When Mn2FeGa (space group P4/mmm) is calculated with HSE06 (remark: doubtful: it relaxed to a cell whose proportions differ from the given one's by over 8%), the theoretical band gap is 0.0 eV.
We ran PBEsol on In2AlP2N (space group P3m1) and found that its lowest optical phonon at the zone centre (negative if imaginary) is 44.13 cm⁻¹.
Experimentally, unstrained YSi2 (P6/mmm) has a volume of 17.53 Å³/atom (diffraction). When tetragonal yttrium disilicide (-1.5% biaxial strain in the (110) plane) is calculated with PET-OMat-S (machine-learned potential), the volume is 19 Å³ per atom.
We ran MS-PBEl on Hf3Ti2In (space group Cmmm) (at 3 GPa) and found that its density of states within about 0.2 eV of the Fermi level is 1.229 states/eV per atom.
When orthorhombic ordered Rb0.75K0.25BrF (space group Amm2) is calculated with r²SCAN, the mean distance from Rb to its 5 nearest neighbours is 2.825 Å.
When Ag2O3 (space group Fdd2) (-2% biaxial strain in the (100) plane) is calculated with PBEsol (remark: without LO-TO splitting), the highest zone-center phonon is 595 cm⁻¹.
Experiment gives CuInSe2 (I-42d) a highest zone-centre phonon of 212 cm⁻¹ (unpolarised far-infrared reflectivity). When CuAu-ordered copper indium diselenide is calculated with PBEsol (remark: without LO-TO splitting), the highest zone-center phonon is 207 cm⁻¹.
When monoclinic GeSi2C3 (space group Cm) (+1% biaxial strain in the (001) plane) is calculated with HSE03, the theoretical smallest direct gap is 2.368 eV.